Calculated properties

## BaCa2CuSnSiO8 (P3, #143)
DFT-PBEsol results
volume: 13.3 Å³/atom

## C5H4N2O3Se2 (P-1, #2)
HSE06+D3 results
mean electron effective mass: 2.76 m_e

## BiSbSe2Te (P3m1, #156)
r²SCAN+D3(BJ) results
calculated smallest direct gap: 0.685 eV
experiment: BiSbSe2Te (tetradymite solid solution, R-3m): band gap 0.3 eV (77 K, scanning tunneling spectroscopy)

## Cd2In3MnS8 (R-3m, #166), on the lattice of Mg2In3MnS8
DFT (LDA) results
density of states within about 0.4 eV of the Fermi level: 0.294 states/eV per atom
spin polarisation near the Fermi level: -70.55 %
largest spin moment on one atom: 2.011 μB

## Y2S2Se (Immm)
DFT-PBEsol results
remark: doubtful
hole mass (harmonic mean over directions): 0.636 m_e

## HfTeHI (R3m, #160), +4.5% shear strain between [1-100] and [0001]
HSE06+D3 results
calculated smallest direct gap: 2.662 eV
hole mass (harmonic mean over directions): 0.552 m_e
energy relative to the unstrained cell: 1.181 meV/atom
shear stress: 0.401 GPa

## GeGaSbSe (P3m1, #156)
SCAN results
hole mass (harmonic mean over directions): 0.243 m_e

## MgZnPbTiO6 (R3)
DFT (LDA) results
hole mass (harmonic mean over directions): 2.028 m_e

## Nb2Te9 (C2/c, #15)
HSE06+D3 results
mean distance from the Te site to its first shell of neighbours: 2.780 Å

## CuGeSiP3 (Cm, #8), -1.5% biaxial strain in the (100) plane
DFT-r2SCAN results
lattice constant a: 6.545 Å
lattice constant b: 11.04 Å
lattice constant c: 6.363 Å
density: 3.935 g/cm³
mean distance to the nearest neighbour: 2.228 Å
shortest distance from Ge to its first shell of neighbours: 2.257 Å

## bismuth oxyselenide (Bi2O2Se) (I4/mmm, #139), +1.5% shear strain between [001] and [100]
DFT-r2SCAN results
remark: doubtful
hole mass (harmonic mean over directions): 0.515 m_e
experiment: unstrained Bi2O2Se (I4/mmm): hole mass 0.3 m_e (single crystal, transverse, ARPES)

## Ca2CoO3 (Immm, #71), on the lattice of Ca2MnO3
PBEsol+DMFT results
calculated band gap: 4.11 eV